Calculated properties

In the lab, TlCl (Pm-3m) shows a volume of 29.68 Å³/atom (diffraction). At the r2SCAN meta-GGA level, TlCl (F-43m) shows a volume of 44.9 Å^3/atom.
At the rigid-ion Morse (force field) level, lithium strontium orthosilicate (Li2SrSiO4) (P3_121) (under an applied pressure of 10 GPa) shows a volume of 10.8 Å^3/atom.
At the DFT (PBEsol) level, Y2MnCoO6 (P-6m2) (remark: not the ground state) shows a volume of 12.0 Å^3/atom.
According to GFN1-xTB (tight binding), NbMoSSe3 (P3m1) (biaxial ε_∥ = +1%, (0001) plane) (remark: doubtful: it relaxed to a cell whose proportions differ from the given one's by over 8%) has a volume of 18.6 Å^3/atom.
According to DFT (PBE), LaYCo2Ge4 (Immm) has a volume of 18.4 Å^3/atom.
According to MACE-MPA-0 (machine-learned potential), Pt5PdGe2Si (Pm) has a volume of 15.4 Å^3/atom.
At the rev-vdW-DF2 level, Sn4Si4C5Ge3 (P3m1) (biaxial ε_∥ = -2.4%, (0001) plane) shows a volume of 16.6 Å^3/atom.
At the DFT (PBEsol) level, Co3Pd (P-3m1) (+3% uniaxial strain along [0001]) shows a volume of 11.8 Å^3/atom.
At the PET-MAD-S 1.6 (machine-learned potential) level, Sr2ZrHfO6 (Amm2) (under an applied pressure of 2 GPa) shows a volume of 14.0 Å^3/atom.
At the MACE-MPA-0 (machine-learned potential) level, ZrTi2VSi8 (Pmm2) shows a volume of 14.5 Å^3/atom.
According to MACE-MPA-0 (machine-learned potential), Y2SrTiO6 (R32) (under an applied pressure of 2 GPa) has a volume of 15.0 Å^3/atom.
At the DFT (PBE) level, Ge5SiN8 (Pm) (uniaxially strained by +0.75% along [010]) shows a volume of 12.4 Å^3/atom.